Computed values

| Formula | Space group | System | Method | Remark | Result | experimental value |
|---|---|---|---|---|---|---|
| Hg2SnGeP4 | I-4 | - | r²SCAN | doubtful: the gap is so narrow that the bands may be inverted | average electron effective mass 0.02 m0 | - |
| Cu1 P1 S3 | P42/mnm | at 4 GPa | HSE06 | - | lattice constant a 5.054 Å; c-axis lattice parameter 14.97 Å; density 3.313 g/cm³; average nearest-neighbor distance 2.068 Å; distance from phosphorus to the closest atom in its first coordination shell 1.995 Å; longest P bond length in the first coordination shell 2.091 Å | Cu1 P1 S3 (P42/mnm) at ambient pressure: a = 5.256, c = 15.066 Å (X-ray diffraction) |
| Cd1 Na2 S1 Te1 | P3m1 | - | B3PW91 | - | calculated band gap E_g 2.51 eV | - |
| AlGeTe3 | P-31m | - | r2SCAN+rVV10 | doubtful | average electron effective mass 0.29 m0 | - |
| Ba2 Cu1 O7 Si2 | P-421m | at 2 GPa | r2SCAN0 | - | max. atomic spin moment m_s 0.821 μB | - |
| Nb3 S8 Ti1 | P-3m1 | - | GFN1-xTB (tight binding) | doubtful: it relaxed to a cell whose proportions differ from the given one's by over 8% | density of states within about 0.4 eV of the Fermi energy 1.008 states/eV per atom | - |
| C1 Pd3 Pu1 | Pm-3m | - | PBEsol+SOC | - | magnetic moment per atom 0.94 Bohr magnetons per atom | - |
| Eu4 Ge1 S1 Te4 | I4mm | - | HSE12 | - | max. atomic spin moment m_s 6.960 μB | - |
| Al3 In2 N1 P4 | R3m | - | GFN1-xTB (tight binding) | without LO-TO splitting | top zone-centre optical mode 520 cm^-1 | - |
| BiSeBr (bismuth selenide bromide) | P3m1 | - | r2SCAN+rVV10 | - | calculated min. direct gap 1.578 eV | BiSeBr (Pnma): smallest direct gap 1.54 eV (film, room-temperature photoluminescence peak) |
| Al2 Mg2 S2 Se3 | P-3m1 | - | DD-RSH-CAM | - | calculated band gap E_g 2.89 eV | - |
| Be1 Hg3 S4 | P-43m | -1.2% biaxial strain in the (001) plane | PBEsol | - | directional harmonic mean hole mass ⟨1/m_h*⟩⁻¹ 0.844 m0; ΔE vs. the undeformed cell 1.463 meV atom⁻¹; average in-plane stress (tensile positive) -0.794 GPa | - |